hexagonal GaSe [P63/mmc]; HSE06 hybrid DFT; electronic DOS in a window of about ±0.2 eV centered on the Fermi energy: 0.270 states/eV per atom; ⟨vF⟩: 7.157 10⁵ m/s
cubic CdCu4Zr [F-43m], on the lattice of ZrCu4Zn; HSE06 hybrid DFT; electronic DOS in a window of about ±0.2 eV centered on the Fermi energy: 0.124 states/eV per atom; shear modulus (VRH average): 75.53 GPa; Young's modulus E in the Hill approximation: 195.4 GPa; elastic stiffness coefficient c11: 241.2 GPa; elastic stiffness coefficient c12: 116.3 GPa; elastic stiffness coefficient c44: 85.80 GPa
tetragonal IrTi, +1.6% uniaxial strain along [110]; AM05; electronic DOS in a window of about ±0.2 eV centered on the Fermi energy: 0.991 states/eV per atom; ⟨vF⟩: 4.186 10⁵ m/s
trigonal Hg2SSnTe2 [P3m1]; vdW-DF-cx; electronic DOS in a window of about ±0.2 eV centered on the Fermi energy: 0.044 states/eV per atom
LaLiGa [P63/mmc]; r2SCAN meta-GGA; electronic DOS in a window of about ±0.2 eV centered on the Fermi energy: 0.929 states/eV per atom; shear modulus (VRH average): 15.02 GPa; Young's modulus E in the Hill approximation: 39.88 GPa; elastic stiffness coefficient c11: 89.64 GPa; elastic stiffness coefficient c12: 24.76 GPa; elastic stiffness coefficient c13: 27.46 GPa
rhombohedral Co3NbRuTa [R3m], +2.4% biaxial strain in the (11-20) plane, other dimensions held; r2SCAN meta-GGA; electronic DOS in a window of about ±0.2 eV centered on the Fermi energy: 0.951 states/eV per atom; spin polarization ratio near the Fermi energy: -4.41 %; maximum local spin moment: 1.608 μ_B
tetragonal CrMo2N2Nb [P4mm], +3% biaxial strain in the (001) plane, other dimensions held; r²SCAN-L; electronic DOS in a window of about ±0.2 eV centered on the Fermi energy: 0.461 states/eV per atom; spin polarization ratio near the Fermi energy: 14.32 %; maximum local spin moment: 2.509 μ_B
MnPtSn [F-43m], on the lattice of UPtSn; DFT-LDA; electronic DOS in a window of about ±0.2 eV centered on the Fermi energy: 0.784 states/eV per atom; ⟨vF⟩: 4.781 10⁵ m/s; spin polarization ratio near the Fermi energy: -32.68 %; maximum local spin moment: 3.992 μ_B [expt.: unstrained MnPtSn (cubic half-Heusler, F-43m): ordered moment 3.52 μB (for Mn, 2 K, powder neutron diffraction)]
orthorhombic Au4Pt [Immm]; r²SCAN+rVV10; electronic DOS in a window of about ±0.2 eV centered on the Fermi energy: 0.345 states/eV per atom
Pt2NiAl3 [P-4m2], at 8 GPa; DFT (PBEsol); electronic DOS in a window of about ±0.2 eV centered on the Fermi energy: 0.478 states/eV per atom
tetragonal CoGa5Lu [P4/mmm]; DFT (PBEsol); electronic DOS in a window of about ±0.2 eV centered on the Fermi energy: 0.273 states/eV per atom
YGaSnSi [P4/mmm], +3% biaxial strain in the (110) plane, other dimensions held; r2SCAN meta-GGA; electronic DOS in a window of about ±0.2 eV centered on the Fermi energy: 0.391 states/eV per atom; elastic strain energy: 17.59 meV/atom; ⟨σ∥⟩ (tension positive): 4.118 GPa
monoclinic Ag4Au3Mg2 [C2/m], at 5 GPa; WC; electronic DOS in a window of about ±0.2 eV centered on the Fermi energy: 0.238 states/eV per atom
tetragonal BiCu2In2Sb [P-4m2]; sX-LDA (remark: doubtful: the k-mesh, or the interpolation on it, may be too coarse); electronic DOS in a window of about ±0.2 eV centered on the Fermi energy: 0.382 states/eV per atom
trigonal Co4Cu5Pt [P3m1]; HSE06 hybrid DFT; electronic DOS in a window of about ±0.2 eV centered on the Fermi energy: 0.298 states/eV per atom; spin polarization ratio near the Fermi energy: -23.53 %; maximum local spin moment: 2.123 μ_B
cubic PdPtV6 [Pm-3]; AM05; electronic DOS in a window of about ±0.2 eV centered on the Fermi energy: 1.501 states/eV per atom
cubic CdCu7 [Fm-3m], at 5 GPa; DFT-LDA; electronic DOS in a window of about ±0.2 eV centered on the Fermi energy: 0.300 states/eV per atom
monoclinic ordered TaSi0.5Ge1.5 [C2]; r2SCAN meta-GGA; electronic DOS in a window of about ±0.2 eV centered on the Fermi energy: 0.269 states/eV per atom
monoclinic AgCu3 [C2/m], -1.2% biaxial strain in the (001) plane; v2-sregTM; electronic DOS in a window of about ±0.2 eV centered on the Fermi energy: 0.283 states/eV per atom; ⟨vF⟩: 10.42 10⁵ m/s
tetragonal Ga3HgIr4 [P4/mmm]; DFT-LDA; electronic DOS in a window of about ±0.2 eV centered on the Fermi energy: 0.420 states/eV per atom
tetragonal RuTa3 [P4/mmm]; optPBE-vdW; electronic DOS in a window of about ±0.2 eV centered on the Fermi energy: 0.460 states/eV per atom; ⟨vF⟩: 5.350 10⁵ m/s
tetragonal IrPtSi2Sr2 [P-4m2], +3.6% shear strain between [100] and [001]; rSCAN; electronic DOS in a window of about ±0.2 eV centered on the Fermi energy: 0.302 states/eV per atom
tetragonal AgBiCu2Se4 [I-42m]; r²SCAN+D4; electronic DOS in a window of about ±0.2 eV centered on the Fermi energy: 0.550 states/eV per atom
rhombohedral AlAu3Mg4 [R-3m]; r²SCAN+D3(BJ); electronic DOS in a window of about ±0.2 eV centered on the Fermi energy: 0.255 states/eV per atom